DFT results

| crystal | symmetry | case | theory | remark | result | expt. |
|---|---|---|---|---|---|---|
| CsMnO2 | Cmcm | - | r2SCAN+rVV10 | - | V/N 21.6 Å³ per atom | - |
| trigonal BaCd<sub>2</sub>P<sub>2</sub> | P-3m1, trigonal | - | hybrid DFT (HSE06) | - | calculated minimum vertical gap between the valence and conduction bands 1.54 eV | band gap = 1.46 eV (powder, photoluminescence) |
| Ta8W3Re5S2 | P4mm | - | r2SCAN+rVV10 | - | crystallographic density D<sub>x</sub> 17.15 g/cm3; formation energy with respect to competing phases 96 meV per atom; atomisation energy per atom 8.12 eV per atom; density of states at the Fermi energy 0.41 per eV per atom | - |
| triclinic HfTeO<sub>5</sub> | P-1, triclinic | - | r2SCAN+D3 | - | calculated band gap 3.21 eV | - |
| orthorhombic PtSnSe | Pca2<sub>1</sub>, orthorhombic | - | DFT (r2SCAN) | - | V/N 21.0 Å³ per atom | - |
| RbK5S3 | Imm2 | - | DFT (r2SCAN) | - | V/N 34.8 Å³ per atom | - |
| tetragonal CsAgCl<sub>3</sub> | I4/mmm, tetragonal | - | HSE06+D3 | - | V/N 27.7 Å³ per atom | volume = 28.23 Å³/atom (diffraction) |
| orthorhombic TiBN | Cmcm, orthorhombic | - | DFT (r2SCAN) | - | V/N 8.5 Å³ per atom | - |
| orthorhombic PbO | Pmn2<sub>1</sub>, orthorhombic | - | optB86b-vdW | - | V/N 19.0 Å³ per atom | PbO (P4/nmm): volume = 19.63 Å³/atom (78 K, diffraction) |
| K3Mg2PCl4 | R-3m | - | derived from G0W0 with the Wannier-Mott model (from r2SCAN) | - | calculated absolute deviation of the optical gap from 4.4 eV 0.45 eV | - |
| CsCdScSe2S | Cmcm | - | r2SCAN+rVV10 | - | formation enthalpy -1.51 eV per atom | - |
| hexagonal Li<sub>2</sub>CuAs | P6<sub>3</sub>/mmc, hexagonal | - | r2SCAN+rVV10 | - | crystallographic density D<sub>x</sub> 4.33 g/cm3; formation energy with respect to competing phases -7 meV per atom; atomisation energy per atom 3.18 eV per atom; density of states at the Fermi energy 0.08 per eV per atom | - |
| CaAl2S4 | I-4 | - | DFT (r2SCAN) | - | crystallographic density D<sub>x</sub> 2.28 g/cm3; formation energy with respect to competing phases 49 meV per atom; atomisation energy per atom 4.60 eV per atom | - |
| monoclinic BaMoRe<sub>2</sub>As<sub>3</sub> | Pm, monoclinic | - | DFT (PBE) | - | magnetic moment 0.00 μB per atom | - |
| monoclinic CaSeO<sub>3</sub> | P2<sub>1</sub>/c, monoclinic | - | hybrid DFT (HSE06) | - | calculated band gap 5.82 eV | - |
| orthorhombic Ti<sub>9</sub>Ge | Amm2, orthorhombic | - | DFT (r2SCAN) | - | formation enthalpy -0.14 eV per atom | - |
| cubic KFeO<sub>3</sub> | Fd-3m, cubic | - | r2SCAN+U | - | maximum on-site magnetic moment 2.87 Bohr magnetons; μ<sub>0M</sub> 0.56 T; ferromagnetic stabilization energy relative to the lowest competing magnetic order 8 meV per magnetic atom | - |
| monoclinic BaSrFe<sub>2</sub>O<sub>5</sub> | C2, monoclinic | - | a study of an altermagnet's splitting in HSE06 (with r2SCAN+rVV10's k-mesh correction) | from a coarse k-mesh | mean altermagnetic spin-splitting energy calculated with the HSE06 hybrid functional 0.065 eV | - |
| cubic BaLaMgRuO<sub>6</sub> | F-43m, cubic | - | DFT (r2SCAN) | - | crystallographic density D<sub>x</sub> 6.57 g/cm3; formation energy with respect to competing phases 33 meV per atom; atomisation energy per atom 5.74 eV per atom | - |
| monoclinic NaBF<sub>4</sub> | P2<sub>1</sub>/m, monoclinic | - | DFT (r2SCAN) | - | modulus of rigidity 7 GPa; E-modulus 19 GPa | - |
| hexagonal TbMg<sub>2</sub> | P6<sub>3</sub>/mmc, hexagonal | - | DFT (PBE) | 4f moments left out | magnetic moment 0.00 μB per atom | - |
| monoclinic MnSnO<sub>3</sub>(OH) | Cc, monoclinic | transition: Néel | r2SCAN+rVV10 fit to orders, mean field | - | molecular-field Néel point (fit to ordered spin states) 53 K | - |
| orthorhombic V<sub>3</sub>B<sub>4</sub> | Immm, orthorhombic | - | DFT (PBE) | - | modulus of rigidity 235 GPa; E-modulus 551 GPa | - |
| KNa2BO3 | Pmmn | - | DFT (r2SCAN) | - | formation enthalpy -2.10 eV per atom | - |